DFT results

LC-ωPBE gives AgHg2BSe4 (I-4) (-0.8% biaxial strain in the (001) plane) a calculated band gap E_g of 5.08 eV. PBEsol predicts that Zn5STe4 (I-4) has a calculated band gap E_g of 1.29 eV. PBEsol predicts that tetragonal GaMnSi (I4/mmm) (under biaxial strain of +2% in the (001) plane, other dimensions fixed) has a calculated band gap E_g of 0.00 eV. HSE06 gives orthorhombic BiPbK2Sb (Ima2) a calculated band gap E_g of 0.41 eV. r2SCAN gives tetragonal Al8NiTi2 (P4/mmm) (constrained to the Zr2NiAl8 lattice) a calculated band gap E_g of 0.00 eV. r2SCAN gives tetragonal Rb3CsN6I2 (P4) a calculated band gap E_g of 4.67 eV. r2SCAN gives K2ThSnS4 (P2/m) (on the lattice of Tl2ThSnS4) a calculated band gap E_g of 1.59 eV. r²SCAN+SOC predicts that orthorhombic Al4Cu2CoIr (Cmm2) has a calculated band gap E_g of 0.00 eV. LDA gives hexagonal GaTi4O2S (P-6m2) a calculated band gap E_g of 0.00 eV. Experimentally, BN (3-layer polytype, R3m) at ambient pressure has an optical gap of 5.95 eV (8 K, micro-photoluminescence). rev-vdW-DF2 predicts that r-BN (2 GPa) has a calculated band gap E_g of 3.98 eV. HSE06 gives tetragonal ZnCaSrN2 (I4mm) a calculated band gap E_g of 1.71 eV. r2SCAN predicts that trigonal SnMgS2 (P3m1) has a calculated band gap E_g of 1.85 eV. In the lab, ZrS2 (1T octahedral layered, P-3m1) shows a band gap of 1.68 eV. r2SCAN gives ZrS2 (R-3m) a calculated band gap E_g of 1.13 eV. PBEsol predicts that Li3ReO4 (I-42m) has a calculated band gap E_g of 0.83 eV. WC gives TiNb2 (Cmmm) a calculated band gap E_g of 0.00 eV. HSE06 predicts that hexagonal Rh3MgB (P63/mmc) has a calculated band gap E_g of 0.00 eV.